Computed values

Task: estimate the MS2 result for MoNi5Al4 in P4/mmm (+0.5% biaxial strain in the (001) plane).
Answer: computed band gap 0.00 eV

Q: What does PBEsol give for MgCd2Zn2O5 in C2221 (remark: doubtful)?
A: The hole effective mass m_h* harmonically averaged over directions is 1.639 m_e.

Q: What does vdW-DF-cx give for CdZn2S2Se in R3m?
A: The atomic volume is 22.7 Å^3/atom.

Q: What does HSE12s give for delafossite AgInO₂ (+2.25% shear strain between [1-100] and [11-20])?
A: The computed direct gap E_g,dir is 2.795 eV.
Experiment gives unstrained AgInO2 (3-layer polytype, R-3m) a smallest direct gap of 3.0 eV (powder, diffuse reflectance).

Task: estimate the SevenNet-0 (machine-learned potential) result for trigonal IrCo₆Ge₄ in P3m1.
Answer: atomic volume 13.2 Å^3/atom

Q: What does PBEsol give for cubic InNiPtMg in F4̄3m?
A: The lowest zone-centre optic mode frequency (negative when imaginary) is 103.9 cm-1.

Q: What does HSE12 give for tetragonal Al₂CuPSe₂ in I4̄m2 (on the lattice of CuAl2PTe2)?
A: The computed direct gap E_g,dir is 2.017 eV.

Q: What does LDA give for rhombohedral CuInS₂ in R3̄m?
A: The average electron effective mass is 0.35 m_e.
Experiment gives CuInS2 (I-42d) an electron mass of 0.16 m_e.

Q: What does r²SCAN give for tetragonal FeMn₇ in I4/mmm?
A: The electronic DOS in a window of about ±0.2 eV centered on the Fermi energy is 0.877 states/eV per atom, the electron spin polarization in an energy window around E_F is -3.99 % and the largest local spin magnetic moment μ_spin is 2.504 Bohr magnetons.

Task: estimate the PBEsol+SOC result for tetragonal Mn₂UGe₂ in I4/mmm (+3.6% biaxial strain in the (001) plane) (remark: doubtful: the run may have ended in a false, metastable or unconverged electronic or spin state).
Answer: net spin moment 0.83 Bohr magnetons per atom
In the lab, unstrained Mn2UGe2 (I4/mmm) shows a saturation moment per atom of 1.23 μB (single crystal, pulsed-field magnetisation along the easy c axis).

Task: estimate the PBEsol result for hexagonal GaNiHf in P6̄2m (-1.5% biaxial strain in the (0001) plane).
Answer: atomic volume 14.9 Å^3/atom

Task: estimate the AM05 result for monoclinic W₇Ta in C2/m (remark: doubtful: it includes the strain energy of another functional's geometry).
Answer: energy relative to the Immm phase -0.18 meV/atom

Q: What does PET-OMat-S (machine-learned potential) give for Rb2SCl4Br2 in I4/mmm?
A: The polycrystalline shear modulus in the Voigt-Reuss-Hill approximation is 5.76 GPa, the Young's modulus (Voigt–Reuss–Hill average) is 14.10 GPa, the elastic tensor component C11 is 17.54 GPa, the elastic tensor component C12 is 4.52 GPa, the elastic tensor component C13 is 5.05 GPa and the elastic tensor component C33 is 12.79 GPa.

Q: What does SevenNet-0 (machine-learned potential) give for tetragonal NbNaCs₂OH₅ in I4mm?
A: The lowest zone-centre optic mode frequency (negative when imaginary) is 44.33 cm-1.

Q: What does MGGAC give for trigonal AlGa₄BAs₆ in P3m1 (on the lattice of Ga4AlBP6)?
A: The computed direct gap E_g,dir is 1.024 eV.

Task: estimate the AM05 result for tetragonal Ga₂AgTa in P4/mmm.
Answer: atomic volume 15.7 Å^3/atom

Task: estimate the PBEsol result for trigonal FeBaSbO₆ in P312 (no spin).
Answer: energy relative to the ferromagnetically initialized state 951.8 meV per Fe atom

Q: What does r²SCAN give for cubic Co₃BSn in Pm3̄m?
A: The a is 3.831 Å, the calculated density is 9.048 g/cc, the mean nearest-neighbor separation is 2.074 Å, the shortest B–X distance (X in the first shell) is 1.915 Å and the first-shell B bond distance (max.) is 1.915 Å.

Task: estimate the vdW-DF-cx result for monoclinic C₃₄H₁₆ in P2₁/c (-2.25% biaxial strain in the (001) plane, other dimensions held).
Answer: average electron effective mass 1.31 m_e

Q: What does HSE06 give for trigonal FeCo in P3̄m1?
A: The heat of formation is -0.36 eV atom⁻¹.

Task: estimate the HSE06+D3(BJ) result for trigonal TaZrSe₂Te₂ in P3̄m1 (at 2 GPa).
Answer: computed band gap 0.00 eV

Q: What does r²SCAN give for tetragonal SnCo₂Mg₂ in P4/mbm (remark: doubtful; without LO-TO splitting)?
A: The highest phonon wavenumber at q = 0 (without LO–TO splitting) is 281 cm-1.

Task: estimate the SevenNet-l3i5 (machine-learned potential) result for rhombohedral FeCo₃Hf₂ in R3̄m (remark: without LO-TO splitting).
Answer: highest phonon wavenumber at q = 0 (without LO–TO splitting) 282 cm-1

Task: estimate the LDA result for monoclinic CdC₂N₂S₂ in C2/c.
Answer: average electron effective mass 1.30 m_e